First-principles data

| Compound | Symmetry | System | Functional | Remark | Result | measured |
|---|---|---|---|---|---|---|
| Ag13In3 | Amm2 | neutral In-on-Ag antisite (site 4 of 7), 32-atom cell | PBEsol | - | mean density of states in a window of roughly ±0.4 eV centred on EF 0.271 states/eV per atom | - |
| orthorhombic cadmium metastannate | - | (100) surface plane, slab thickness = 11.2 Å | OFR2 | - | computed smallest direct gap 1.077 eV | bulk CdSnO3 (Pnma): band gap = 3.0 eV (powder) |
| intermetallic Au2Ag | No. 62 | (100) surface plane, slab thickness = 11.6 Å | r2SCAN+SOC | - | mean density of states in a window of roughly ±0.2 eV centred on EF 0.315 states/eV per atom | - |
| intermetallic Pd5AuIn2 | No. 139 | - | r2SCAN | - | a 5.800 Å; cell parameter along the c axis 7.799 Å; density 12.14 g/cm3; mean nearest-neighbour distance 2.830 Å; In–neighbour distance averaged over the 12 closest atoms 2.853 Å | - |
| thortveitite-type scandium pyrogermanate | - | tungsten substituting for scandium, substituted fraction x = 1/8 | HSE06 | - | computed widest band gap in the vicinity of the Fermi level 3.555 eV; computed highest occupied to lowest unoccupied eigenvalue gap 2.310 eV; total magnetization of the cell 3 Bohr magnetons | - |
| tetragonal perovskite barium titanate | - | lutetium substituting for barium, substituted fraction x = 1/8 | r2SCAN+rVV10 | - | computed widest band gap in the vicinity of the Fermi level 2.497 eV; computed highest occupied to lowest unoccupied eigenvalue gap 0.000 eV | undoped BaTiO3 (P4mm): band gap = 3.05 eV (approximate value) |
| AgCuAsO4 | I-4 | - | LDA | - | largest local spin magnetic moment μ_spin 0.423 Bohr magnetons | - |
| CdHgS2 (cadmium mercury sulfide) | No. 115 | (100) surface plane, slab thickness = 14.5 Å | r2SCAN | - | computed smallest direct gap 1.083 eV | - |
| Ca2CdAsBi | No. 36 | (100) surface plane, slab thickness = 4.5 Å | HISS+SOC | - | computed smallest direct gap 0.610 eV | - |
| LaIrO4 (lanthanum iridium oxide) | No. 14 | (001) surface plane, slab thickness = 11.1 Å | BLYP | - | mean density of states in a window of roughly ±0.2 eV centred on EF 0.567 states/eV per atom | - |
| NiCuAl3 | R3m | - | r2SCAN | - | a 2.760 Å; cell parameter along the c axis 30.46 Å; density 5.036 g/cm3; mean nearest-neighbour distance 2.502 Å; smallest interatomic separation 2.451 Å | - |
| KInBr3 (potassium indium bromide) | No. 146 | - | PBEsol | - | ΔEf -1.29 eV per atom | - |
| MgScAu2Si2 (magnesium scandium gold silicide) | No. 187 | - | TM | doubtful: it includes the strain energy of another functional's geometry | ΔEf -0.57 eV per atom | - |
| intermetallic Zn3Al4Ga | No. 166 | - | PBEsol | - | mean density of states in a window of roughly ±0.4 eV centred on EF 0.331 states/eV per atom; maximum zone-centre vibrational frequency of the computational cell 307.2 cm-1 | - |
| uranium diboride (UB2) | No. 191 | lanthanum substituting for uranium, substituted fraction x = 1/12 | PBEsol+SOC | - | ΔE_sub 1.98 eV | - |
| intermetallic Zr3ScIr6In4 | No. 6 | - | r2SCAN | - | Sc–neighbour distance averaged over the 11 closest atoms 2.939 Å; Zr–neighbour distance averaged over the 11 closest atoms 2.979 Å | - |
| MgScNiCu | F-43m | (110) surface, 8.8 Å film | r2SCAN | - | work function Φ 3.61 eV | - |
| wolframite-type gallium tantalate | - | zirconium substituting for gallium, 12.5% Zr substitution | HSE06 | - | computed widest band gap in the vicinity of the Fermi level 4.945 eV; computed highest occupied to lowest unoccupied eigenvalue gap 0.000 eV | undoped GaTaO4 (P2/c): band gap = 4.61 eV (powder, diffuse reflectance) |
| La2Pd3AgP4 (lanthanum palladium silver phosphide) | No. 21 | gold substituting for palladium (4-fold site), substituted fraction x = 1/9 | HSE06 | - | mean density of states in a window of roughly ±0.4 eV centred on EF 0.256 states/eV per atom | - |
| intermetallic Ta5Al3 | No. 69 | - | r2SCAN | - | a 9.586 Å; unit-cell edge length b 9.595 Å; cell parameter along the c axis 11.79 Å | - |
| intermetallic Mg6ZnGa | No. 12 | neutral vacant magnesium site (next to 1 Ga, 10 Mg and 1 Zn), 32-atom host supercell | PBEsol | - | mean density of states in a window of roughly ±0.4 eV centred on EF 0.408 states/eV per atom | - |
| MnAg3S4 (manganese silver sulfide) | No. 121 | - | SevenNet-0 (machine-learned potential) | - | elastic constant C44 15.63 GPa; Poisson's ratio (Hill) 0.425; polycrystalline longitudinal elastic wave velocity vl 4.001 km/s; polycrystalline transverse sound velocity 1.443 km/s; Debye characteristic temperature from elastic data 173.4 K | - |
| intermetallic ZrTi4Ir | No. 12 | (010) surface plane, slab thickness = 9.0 Å | PBEsol | - | specific surface energy 1.96 J m-2 | - |
| NbSnPt2S8 | C2/m | neutral Sn-on-Pt antisite, 24-atom cell | LDA | doubtful: the cells may differ in a second way, such as a distortion that only some of them made, so their differences needn't come from the stated change | mean density of states in a window of roughly ±0.4 eV centred on EF 0.205 states/eV per atom | - |